With DFT (PBE), we obtain for CaV₂O₆ (calcium metavanadate) (space group C2/m, monoclinic) (remark: it relaxed far from the starting structure) a lattice constant a of 10.854 Å, a lattice constant c of 7.238 Å and a cell angle β of 100.40 degrees. Measurements on it find a = 10.063, b = 3.674, c = 7.04 Å (powder, synchrotron X-ray diffraction, on the paper's own axes).
With DFT (r2SCAN), we obtain for Ti₂Sm₂O₅S₂ (space group I4/mmm, tetragonal) a lattice constant a of 3.816 Å and a lattice constant c of 23.136 Å. In the lab, Ti2Sm2O5S2 (I4/mmm) shows a = 3.819, c = 22.964 Å (diffraction).
Calculations on cubic niobium-tin with vdW-DF-cx yield a lattice constant a of 5.265 Å. When Nb3Sn (Pm-3n) is measured, a = 5.289 Å (Cr3Si type, 75 at.% Nb).
With SCAN, we obtain for Sr₂Si₅N₈ (space group Pmn2₁, orthorhombic) a lattice constant a of 5.695 Å, a lattice constant b of 6.821 Å and a lattice constant c of 9.311 Å.
With DFT (r2SCAN), we obtain for Heusler SnTiPd₂ a lattice constant a of 6.418 Å. Measurements on SnTiPd2 (Fm-3m) find a = 6.335 Å (cubic MnCu2Al-type full Heusler, 300 K, powder XRD).
With DFT (PBEsol), we obtain for Na₂Be₄B₄O₁₁ (space group P1, triclinic) a lattice constant a of 8.849 Å, a lattice constant b of 12.775 Å, a lattice constant c of 15.261 Å, a cell angle α of 89.99 degrees, a cell angle β of 89.97 degrees and a cell angle γ of 69.65 degrees.
With r2SCAN+rVV10, we obtain for crednerite (MnCuO₂) a lattice constant a of 5.536 Å, a lattice constant b of 2.863 Å, a lattice constant c of 5.864 Å and a cell angle β of 103.69 degrees. In the lab, MnCuO2 (C2/m) shows a = 5.592, b = 2.883, c = 5.892 Å (on the paper's own axes).
With DFT (PBE), we obtain for K3SmAs2S8 (space group C2/c) a lattice constant a of 10.562 Å, a lattice constant b of 19.460 Å, a lattice constant c of 9.117 Å and a cell angle β of 117.89 degrees.
Calculations on FeB-type hafnium monosilicide with r2SCAN+D3 yield a lattice constant a of 6.834 Å, a lattice constant b of 3.754 Å and a lattice constant c of 5.205 Å. When it is measured, a = 6.889, b = 3.772, c = 5.223 Å (diffraction, on the paper's own axes).
Calculations on delafossite copper indium oxide with r2SCANh yield a lattice constant a of 3.297 Å and a lattice constant c of 17.292 Å. Experimentally, CuInO2 (R-3m) has a = 3.29, c = 17.39 Å (3-layer polytype, powder).
With BLYP, we obtain for vacancy-ordered double perovskite cesium tellurium bromide a lattice constant a of 11.753 Å. Experimentally, it has a = 10.873 Å (diffraction).
Calculations on Cu₂Cs₃I₅ (space group Pnma, orthorhombic) with BEEF-vdW yield a lattice constant a of 10.636 Å, a lattice constant b of 11.984 Å and a lattice constant c of 14.852 Å. Experimentally, Cu2Cs3I5 (Pnma) has a = 10.174, b = 11.653, c = 14.362 Å (diffraction, on the paper's own axes).